Simulation summary

## NiAgPt$_{2}$ [#123]
PBE results
net magnetization: 0.26 Bohr magnetons per atom

## Ba$_{3}$Ti$_{2}$ZrO$_{9}$ [#65]
r²SCAN+rVV10 results
remark: doubtful: it includes the strain energy of another functional's geometry
heat of formation: -3.59 eV/atom

## TiPbCSn [Pmm2]
PBE results
net magnetization: 0.40 Bohr magnetons per atom

## ordered Sn$_{0.75}$Si$_{0.25}$Se$_{2}$ [#164], -1.5% biaxial strain in the (0001) plane
HSE06@PBE results
calculated min. direct gap: 1.284 eV

## Au2Pb [Fd-3m], +2% biaxial strain in the (001) plane
PBEsol results
remark: without LO-TO splitting
maximum zone-center phonon frequency (no LO-TO splitting): 180 1/cm

## HfZrPdPtSi2 [Pmc2_1, orthorhombic], +1.6% equibiaxial strain in (010)
CHGNet 0.3.0 (machine-learned potential) results
E$_{strained}$ − E$_{unstrained}$: 2.132 meV/atom
half-trace of the in-plane stress tensor (compression negative): 1.301 GPa

## KScTi$_{2}$O$_{6}$ [#123]
PBEsol results
atomic volume: 11.2 A^3/atom

## ordered In$_{0.5}$Ga$_{0.5}$ [#119]
PBE results
electronic density of states near the Fermi level (within about 0.2 eV): 0.514 states/eV per atom
average electron speed at the Fermi level: 12.77 10⁵ m/s

## TiSi [#225]
LDA results
electronic density of states near the Fermi level (within about 0.2 eV): 0.289 states/eV per atom
average electron speed at the Fermi level: 3.625 10⁵ m/s

## Ti$_{2}$Ru$_{3}$RhAl$_{2}$ [#123], -2% biaxial strain in the (001) plane
PBEsol results
calculated bandgap: 0.00 eV

## fluorite-type CoSi$_{2}$, +1.6% biaxial strain in the (001) plane
LDA results
calculated bandgap: 0.00 eV

## ZrPb$_{3}$ [#139]
PBE results
remark: doubtful
average electron speed at the Fermi level: 4.800 10⁵ m/s

## YPd$_{3}$Ge [#99], +3% biaxial strain in the (001) plane, other dimensions held
r2SCAN results
electronic density of states near the Fermi level (within about 0.2 eV): 0.556 states/eV per atom
E$_{strained}$ − E$_{unstrained}$: 21.57 meV/atom
half-trace of the in-plane stress tensor (compression negative): 5.842 GPa

## NaYSe$_{2}$ [#166]
PBE results
mass density: 4.302 g/cm3
average nearest-neighbour interatomic distance: 2.924 Å
lattice parameter a: 4.143 Å
c: 21.01 Å
average Se-site bond length (6 nearest neighbors): 2.967 Å
experiment: a = 4.118, c = 20.82 Å (NaFeO2 type)

## CaV$_{2}$F$_{10}$ [#5]
PBE+U results
largest local magnetic moment (spin contribution): 0.980 μB

## gamma-GaSe [#160], -2% biaxial strain in the (0001) plane
optB88-vdW results
atomic volume: 25.5 A^3/atom
experiment: unstrained GaSe (P63/mmc): volume 24.24 Å³/atom (diffraction)

## SnSi5 [Cmc21]
PBE results
mass density: 2.971 g/cm3
average nearest-neighbour interatomic distance: 2.398 Å
lattice parameter a: 3.979 Å
unit-cell edge length b: 11.10 Å
c: 13.11 Å
average Sn-site bond length (4 nearest neighbors): 2.577 Å

## CuAgInSn [#156], +1% biaxial strain in the (10-10) plane
PBEsol results
c: 5.307 Å
mass density: 8.034 g/cm3
average nearest-neighbour interatomic distance: 2.610 Å
d$_{min}$(Cu–first shell): 2.578 Å
lattice strain perpendicular to the (10$\bar{1}$0) planes: -1.088 %

## ordered Na$_{1.5}$Li$_{0.5}$ZnS$_{2}$ [#44]
LAK results
remark: doubtful: it includes the strain energy of another functional's geometry
heat of formation: -1.16 eV/atom

## Sr$_{2}$MnBiO$_{6}$ [#225]
PBE+U results
largest local magnetic moment (spin contribution): 3.560 μB

## MgZnNF [P-6m2], -2% biaxial strain in the (0001) plane
PBEsol results
lattice strain perpendicular to the (0001) planes: 1.087 %

## ZrNbRu$_{2}$Si$_{2}$ [#6], at 8 GPa
revTPSS results
electronic density of states near the Fermi level (within about 0.4 eV): 0.597 states/eV per atom

## HfSi$_{4}$C$_{5}$ [#119]
AM05 results
remark: doubtful: it includes the strain energy of another functional's geometry
heat of formation: -0.11 eV/atom

## MgSnO$_{2}$ [#74], -3.6% uniaxial strain along [010]
PBEsol results
calculated min. direct gap: 1.660 eV

## ordered GaTe$_{0.25}$Se$_{0.5}$S$_{0.25}$ [#156]
PET-OMat-S+D3(BJ) (machine-learned potential) results
atomic volume: 25.1 A^3/atom

## KCoZn$_{3}$F$_{9}$ [#9]
PBE+U results
heat of formation: -2.58 eV/atom

## ordered Zr$_{0.5}$Ti$_{0.5}$Nb$_{2}$N$_{3}$ [#5], +0.8% biaxial strain in the (001) plane
r2SCAN results
lattice parameter a: 5.534 Å
unit-cell edge length b: 9.281 Å
c: 5.347 Å
mass density: 7.571 g/cm3
average nearest-neighbour interatomic distance: 2.163 Å
d$_{min}$(Nb–first shell): 2.142 Å

## AlSe, isolated sheet, +0.75% uniaxial strain along a shortest lattice vector
HSE06@PBE results
CBM depth below vacuum: 3.22 eV

## AsBNP [#156]
LDA results
electronic density of states near the Fermi level (within about 0.2 eV): 0.411 states/eV per atom
average electron speed at the Fermi level: 3.882 10⁵ m/s

## Ba$_{2}$AlTaO$_{6}$ [#123]
PBE results
remark: doubtful
effective mass of electrons: 0.43 m0

## ordered Na$_{0.75}$Li$_{0.25}$S [#187]
PBEsol results
remark: without LO-TO splitting
maximum zone-center phonon frequency (no LO-TO splitting): 467 1/cm

## In4AlP3As2 [R3m], -2.4% biaxial strain in the (0001) plane
PBE results
remark: doubtful: the gap is so narrow that the bands may be inverted
effective mass of electrons: 0.04 m0